Simulation summary

GGA-PBEsol gives Ge3Si [P3m1] (-1.2% biaxial strain in the (0001) plane) (remark: without LO-TO splitting) a highest Γ-point phonon frequency of 406 cm-1.
rigid-ion Morse (force field) predicts that rutile SnO2 [P42/mnm] has an average volume per atom of 12 Å³/atom. In the lab, it shows a volume of 11.97 Å³/atom (diffraction).